Relaxed structures from a DFT study of AlP (F-43m) with Se on 1.56% of the P sites (3.8×10²⁰ cm⁻³); periodic array of neutral dopants, at the undoped r2SCAN lattice

They can include metastable forms, forms that only their symmetry keeps from distorting, and reference structures, such as a clean host or a free molecule. Many lattices were held, and may come from another functional.

A doped cell (64 Al, 63 P and 1 Se atoms), relaxed in r2SCAN on the undoped crystal's lattice:
128
Lattice="0 10.9567 10.9567 10.9567 0 10.9567 10.9567 10.9567 0" pbc="T T T"
Al 2.739 2.739 0.018
Al 5.478 5.478 0
Al 8.218 8.218 0
Al 10.957 10.957 0.018
P 1.37 1.37 1.376
P 4.111 4.111 1.372
P 6.848 6.848 1.37
P 9.585 9.585 1.372
Al 5.476 2.738 2.742
Al 2.738 5.476 2.742
Al 8.218 5.478 2.739
Al 5.478 8.218 2.739
Al 10.958 8.22 2.742
Al 8.22 10.958 2.742
Al 13.698 10.954 2.746
Al 10.954 13.698 2.746
P 4.108 1.37 4.109
P 1.37 4.108 4.109
P 6.846 4.111 4.107
P 4.111 6.846 4.107
P 9.585 6.85 4.107
P 6.85 9.585 4.107
P 12.326 9.588 4.109
P 9.588 12.326 4.109
Al 2.739 2.739 5.479
Al 8.2 2.739 5.478
Al 5.476 5.476 5.479
Al 10.957 5.496 5.478
Al 2.739 8.2 5.478
Al 8.22 8.22 5.479
Al 13.698 8.224 5.476
Al 5.496 10.957 5.478
Al 10.957 10.957 5.479
Al 16.429 10.954 5.476
Al 8.224 13.698 5.476
Al 10.954 16.429 5.476
P 6.841 1.37 6.848
P 4.108 4.108 6.847
P 9.578 4.118 6.836
P 1.37 6.841 6.848
P 6.848 6.848 6.845
P 12.326 6.855 6.848
P 4.118 9.578 6.836
P 9.588 9.588 6.847
P 15.065 9.588 6.849
P 6.855 12.326 6.848
P 12.326 12.326 6.848
P 9.588 15.065 6.849
Al 8.21 5.486 8.225
Al 13.696 5.496 8.218
Al 5.486 8.21 8.225
Al 10.954 8.224 8.22
Al 16.432 8.22 8.217
Al 8.224 10.954 8.22
Al 13.696 10.957 8.217
Al 19.157 10.957 8.218
Al 5.496 13.696 8.218
Al 10.957 13.696 8.217
Al 16.429 13.698 8.22
Al 8.22 16.432 8.217
Al 13.698 16.429 8.22
Al 10.957 19.157 8.218
Al 10.869 2.827 8.305
Al 2.827 10.869 8.305
P 9.578 1.358 9.596
P 6.846 4.108 9.586
P 12.338 4.118 9.596
P 4.108 6.846 9.586
P 9.588 6.85 9.586
P 15.067 6.85 9.589
P 1.358 9.578 9.596
P 6.85 9.588 9.586
P 12.327 9.588 9.587
P 17.803 9.585 9.589
P 4.118 12.338 9.596
P 9.588 12.327 9.587
P 15.065 12.326 9.587
P 6.85 15.067 9.589
P 12.326 15.065 9.587
P 9.585 17.803 9.589
Al 5.478 5.478 10.957
Al 10.949 5.486 10.964
Al 8.217 8.217 10.957
Al 13.695 8.22 10.954
Al 5.486 10.949 10.964
Al 10.954 10.954 10.95
Al 16.432 10.958 10.954
Al 8.22 13.695 10.954
Al 13.698 13.698 10.95
Al 19.167 13.704 10.964
Al 10.958 16.432 10.954
Al 13.704 19.167 10.964
P 9.588 4.108 12.328
P 6.848 6.848 12.326
P 12.329 6.848 12.326
P 4.108 9.588 12.328
P 9.588 9.588 12.324
P 15.067 9.585 12.324
P 6.848 12.329 12.326
P 12.326 12.326 12.32
P 17.805 12.323 12.326
P 9.585 15.067 12.324
P 15.065 15.065 12.324
P 12.323 17.805 12.326
Al 8.217 5.478 13.696
Al 5.478 8.217 13.696
Al 10.949 8.21 13.689
Al 8.21 10.949 13.689
Al 13.696 10.957 13.678
Al 10.957 13.696 13.678
Al 16.442 13.704 13.689
Al 13.704 16.442 13.689
P 9.588 6.846 15.066
P 6.846 9.588 15.066
P 12.338 9.578 15.056
P 9.578 12.338 15.056
P 15.075 12.314 15.056
P 12.314 15.075 15.056
P 17.806 15.065 15.066
P 15.065 17.806 15.066
Al 10.869 10.869 16.347
Al 13.784 13.784 16.347
Al 16.442 16.442 16.427
Al 19.167 19.167 16.427
P 9.578 9.578 17.817
Se 12.326 12.326 17.805
P 15.075 15.075 17.817
P 17.805 17.805 17.808
